Crystal, Space group, Method, Remark, Enthalpy of formation [eV/atom], experimental value
MoPd3, I4/mmm, DFT-PBEsol, -, -0.09, -
RbCsS, F-43m, PET-MAD-S 1.6 (machine-learned potential), -, -1.23, -
SrZn3Ga, I4mm, DFT-PBEsol, -, -0.29, -
NbRu2RhAl2, P4mm, revTPSS, -, -0.63, -
ordered In0.2Ga0.6Al0.2P, Cm, DFT (LDA), -, -0.42, -
ordered InSe0.75S0.25, R3m, rVV10, -, -0.51, -
InAlSSe, Pm, DFT (LDA), doubtful: it includes the strain energy of another functional's geometry, -0.65, -
ZrMn2As2, I4/mmm, DFT-HSE06, -, -0.41, -
CaYZn4, Immm, MACE-MPA-0 (machine-learned potential), -, -0.35, -
Na3H2F, Immm, DFT-r2SCAN, -, -1.17, -
ordered Ga0.6Al0.4As0.8Sb0.2, Imm2, DFT-HSE06, -, -0.45, -
CdLuNO, Pmma, DFT-PBEsol, -, -1.50, -
Ta2Nb3Mn, R-3m, DFT-HSE06, -, 0.25, -
Zr2Al3, Fdd2, PET-OMAD-S (machine-learned potential), -, -0.52, formation enthalpy = -270 kJ/mol (Knudsen effusion)
AgCuHgGeSe4, I-4, PET-MAD-S 1.6+D3(BJ) (machine-learned potential), -, -0.25, -
BaSrMg2SiGe, Imm2, SCAN, doubtful: it includes the strain energy of another functional's geometry, -0.53, -